Task: estimate the DFT (PBEsol) result for AgAsN2 in I-42d.
Answer: volume 13 Å³/atom

Task: estimate the PET-OMat-S (machine-learned potential) result for beta-Si3N4 in P6_3/m (+1% uniaxial strain along [0001]).
Answer: volume 11 Å³/atom
Experiment gives unstrained Si3N4 (P63/m) a volume of 10.42 Å³/atom (diffraction).

Q: What does DFT (r2SCAN) give for rhombohedral BP in R-3m?
A: The volume is 12 Å³/atom.
When BP (F-43m) is measured, the volume is 11.77 Å³/atom (diffraction).

Q: What does DFT (r2SCAN) give for monoclinic InTaO4 in C2/m?
A: The volume is 14 Å³/atom.
Measurements on InTaO4 (P2/c) find a volume of 11.98 Å³/atom (diffraction).

Q: What does DFT (r2SCAN) give for fluorite-type SrF2 (started as Pnma)?
A: The volume is 16 Å³/atom.
Experimentally, it has a volume of 16.26 Å³/atom (diffraction).

Task: estimate the MACE-MPA-0 (machine-learned potential) result for tetragonal AlTaO4 in I4_1md.
Answer: volume 11 Å³/atom
Experiment gives AlTaO4 (C2/m) a volume of 11.73 Å³/atom (diffraction).

Q: What does r²SCAN-L give for trigonal InSnSb in P3m1?
A: The volume is 30 Å³/atom.

Task: estimate the hybrid DFT (HSE06) result for orthorhombic Mg5ZrPd3Zn3 in Imm2.
Answer: volume 17 Å³/atom

Q: What does optB86b-vdW give for hexagonal ordered ScSb0.5P0.5 in P6_3/mmc?
A: The volume is 22 Å³/atom.

Task: estimate the DFT (r2SCAN) result for tetragonal BeZnGe2As4 in I-4.
Answer: volume 21 Å³/atom

Task: estimate the MACE-MPA-0 (machine-learned potential) result for tetragonal VPt5 in P4/mmm.
Answer: volume 15 Å³/atom

Task: estimate the HSE03 result for WZ AlAs (at 4 GPa).
Answer: volume 22 Å³/atom
Experimentally, AlAs (F-43m) at ambient pressure has a volume of 22.67 Å³/atom (diffraction).